{"compound": "DyTaO4", "space_group": "P-1", "method": "Boltzmann equation in r²SCAN", "relative coherence contribution to the lattice thermal conductivity at 300 K (BTE, r2SCAN) [%]": 15.39, "ratio of maximum to minimum directional lattice thermal conductivity at 300 K from the Boltzmann transport equation with the r2SCAN functional": 1.83, "worst-direction phonon thermal conductivity kph at 300 K (Boltzmann transport, r2SCAN) [W/mK]": 2.35, "mean ratio of phonon line width to phonon frequency at 300 K (DFT-BTE, r2SCAN) [%]": 2.44, "avg. lattice thermal conductivity (LTC) at 300 K with the r2SCAN meta-GGA [W/mK]": 3.49}
{"compound": "ScAlN2", "space_group": "Pmc21", "method": "r2SCAN meta-GGA", "formation energy from the elements [eV atom⁻¹]": -1.71}
{"compound": "PbMn2O6", "space_group": "P-31m", "method": "HSE06 hybrid DFT", "phonon MFP at 50% of cumulative κL at 300 K from the HSE06 Boltzmann transport equation [nm]": 101.4, "4ph share of the total scattering rate of heat-carrying phonons at 300 K (HSE06 phonon BTE) [%]": 3.0}
{"compound": "CaLaMnWO6", "space_group": "Pc", "method": "r²SCAN+U", "shear modulus G [GPa]": 58.8, "elastic modulus [GPa]": 156}
{"compound": "Cu2MgSnS4", "space_group": "P-42m", "method": "r2SCAN meta-GGA", "lattice thermal conductivity along the most conductive direction at 300 K (BTE, r2SCAN) [W/mK]": 6.21}
{"compound": "thortveitite (Sc2Si2O7)", "space_group": "C2/m", "method": "Boltzmann equation in the hybrid HSE06", "coherence fraction κC/κL at 300 K (HSE06, BTE) [%]": 3.90, "HSE06 anisotropy ratio (max/min) of the lattice thermal conductivity at 300 K": 1.15, "smallest eigenvalue of the HSE06 κl tensor at 300 K [W/mK]": 10.06, "mode-averaged phonon linewidth normalized by frequency at 300 K with the HSE06 hybrid functional [%]": 1.7, "average lattice thermal conductivity at 300 K from the Boltzmann transport equation (HSE06) [W/mK]": 10.74, "experiment": "thermal conductivity 9.3 W/(m K) (polycrystal, 295 K, steady-state thermoreflectance)"}
{"compound": "stannite Cu2CdGeS4", "method": "HSE06 hybrid DFT", "computed band gap [eV]": 1.66, "experiment": "Cu2CdGeS4 (orthorhombic, Pmn21): band gap 2.05 eV"}
{"compound": "CaSiO3-walstromite", "method": "r²SCAN+rVV10", "ρ_calc [g/cc]": 3.13, "E_compound − E_competing phases [meV atom⁻¹]": 8, "atomisation energy per atom [eV atom⁻¹]": 6.41, "experiment": "density 2.9 g/cm³ (wollastonite 1A, X-ray density)"}
{"compound": "Na2PO3(110) surface", "space_group": "C2/m", "method": "r2SCAN meta-GGA", "IP [eV]": 5.20}
{"compound": "CdC2O4", "space_group": "P21/c", "method": "r²SCAN+rVV10", "bulk modulus B0 [GPa]": 61}
{"compound": "π-phase Mg3FeAl9Si5", "method": "r2SCAN meta-GGA", "shear modulus G [GPa]": 55, "elastic modulus [GPa]": 137}
{"compound": "wurtzite-stannite Cu2CdSiSe4", "method": "strained cells' levels (r²SCAN, without spin-orbit coupling)", "CBM deformation potential E_def [eV]": 6.0}
{"compound": "Mg4V2O9", "space_group": "P-3c1", "method": "r2SCAN meta-GGA", "shear modulus G [GPa]": 71, "elastic modulus [GPa]": 188}
{"compound": "SrY2O4", "space_group": "Pnma", "method": "r²SCAN with independent particles and HSE06's gap, where absorption reaches 1 per μm", "remark": "0.65 eV above the gap", "E(α = 1 μm⁻¹) [eV]": 5.99}
{"compound": "Zr2Au", "space_group": "I4/mmm", "method": "r2SCAN meta-GGA", "bulk modulus B0 [GPa]": 128}
{"compound": "Be2Ge2Sb3P", "space_group": "C2", "system": "carriers: both", "method": "HSE06 hybrid DFT", "minimum vertical separation between the two lowest conduction bands near the CBM (HSE06, up to 5 eV) [eV]": 0.05, "smallest eigenvalue of the HSE06 hole effective mass tensor [m_e]": 0.10, "HSE06 hole effective mass along the heaviest direction [m_e]": 0.88, "assured m*_DOS,h (HSE06) [m_e]": 0.25, "hole Fermi surface complexity factor (HSE06)": 1.3, "assured Nv*K* for holes (HSE06)": 1.3}
{"compound": "Ta2Co6B(100) surface", "space_group": "Fm-3m", "method": "r2SCAN meta-GGA", "γ_surf [J/m2]": 2.98}
{"compound": "ZnBeSi2N4(010) surface", "space_group": "Pc", "method": "r2SCAN meta-GGA", "γ_surf [J/m2]": 2.33}
{"compound": "RbAgHfTe3", "space_group": "P21/m", "method": "HSE06 hybrid DFT", "formation energy from the elements [eV atom⁻¹]": -0.93}
{"compound": "Ruddlesden-Popper Ba2SnO4", "method": "HSE06+D3", "magnetic moment [μ_B/atom]": 0.00}
{"compound": "Os2Ge3", "space_group": "P-4c2", "method": "r2SCAN meta-GGA", "V/N [A^3/atom]": 15.5, "experiment": "volume 15.02 Å³/atom (diffraction)"}
{"compound": "Ti4AlC3", "space_group": "P63/mmc", "method": "isotropic Eliashberg theory in r²SCAN", "isotropic Eliashberg Tc [K]": 0.0}
{"compound": "ZrSeBr", "space_group": "Pmmn", "method": "rev-vdW-DF2", "magnetic moment [μ_B/atom]": 0.00}
{"compound": "La2Pt4Al3(021) surface", "space_group": "Cmce", "method": "r2SCAN meta-GGA", "vacuum work function [eV]": 3.14}
{"compound": "BiReO4", "space_group": "Cmcm", "method": "r2SCAN meta-GGA", "shear modulus G [GPa]": 70, "elastic modulus [GPa]": 181}
{"compound": "Ti2AlB2", "space_group": "P-6m2", "system": "spin-orbit: if heavy", "method": "linear response in r²SCAN", "total EPC strength": 0.19}
{"compound": "Ca2PtGe3", "space_group": "P6/mmm", "method": "r2SCAN meta-GGA", "magnetic moment [μ_B/atom]": 0.00}
{"compound": "pyrochlore Sc2Ge2O7(211) surface", "method": "r²SCAN+rVV10", "remark": "may be polar", "γ_surf [J/m2]": 2.29}
{"compound": "ScMoO2", "space_group": "C2/c", "method": "r²SCAN+U", "phonon mean free path at 50% cumulative lattice thermal conductivity at 300 K (BTE, r2SCAN+U) [nm]": 87.7, "four-phonon contribution to the total scattering rate of heat-carrying phonons at 300 K (BTE, r2SCAN+U) [%]": 8.0}
{"compound": "AgPtAsS2", "space_group": "Cmc21", "method": "r²SCAN+rVV10", "shear modulus G [GPa]": 23, "elastic modulus [GPa]": 63}
{"compound": "Li5Ni3N3", "space_group": "P-62m", "method": "r²SCAN, for the best-conducting or the mean polarisation", "lowest plasmon energy (best-conducting or mean polarization) [eV]": 4.40}
{"compound": "brookite TiO2(021) surface", "method": "r2SCAN meta-GGA", "γ_surf [J/m2]": 0.87, "experiment": "TiO2 (brookite, Pbca): mean surface energy 1 J/m² (calorimetry)"}